{"formula": "B16Ni40P", "sg": "P1, no. 1", "case": "spin-restricted", "xc": "r2SCAN", "volume [Å³/atom]": 9.1}
{"formula": "BiGa2Sm5", "sg": "I4/mcm, no. 140", "xc": "r2SCAN", "volume [Å³/atom]": 28.5}
{"formula": "Li4OBr2", "sg": "I4/mmm", "xc": "r²SCAN+D4", "volume [Å³/atom]": 14.8}
{"formula": "AsS2Te", "sg": "P1, no. 1", "xc": "r2SCAN", "volume [Å³/atom]": 31.7}
{"formula": "LiLaSb", "sg": "P63/mmc", "xc": "r²SCAN+rVV10", "volume [Å³/atom]": 25.8}
{"formula": "NTiZnZr", "sg": "Cmcm, no. 63", "xc": "r2SCAN", "volume [Å³/atom]": 14.3}
{"formula": "NbSiTe6", "sg": "C2/m", "xc": "r²SCAN+rVV10", "volume [Å³/atom]": 28.7}
{"formula": "HgRb2Se4Si", "sg": "I-42m, no. 121", "xc": "r2SCAN", "volume [Å³/atom]": 29.7}
{"formula": "AsO4P", "sg": "Pnma, no. 62", "xc": "r²SCAN+rVV10", "volume [Å³/atom]": 12.4, "experiment": "volume 12.71 Å³/atom (diffraction)"}
{"formula": "Ba2CuS3", "sg": "Pnma, no. 62", "xc": "r2SCAN", "volume [Å³/atom]": 26.2}
{"formula": "Eu4In2N", "sg": "I41/amd, no. 141", "xc": "r2SCAN", "volume [Å³/atom]": 26.8}
{"formula": "Tl3Te2S4", "sg": "C2/c", "xc": "r²SCAN+rVV10", "volume [Å³/atom]": 28.4}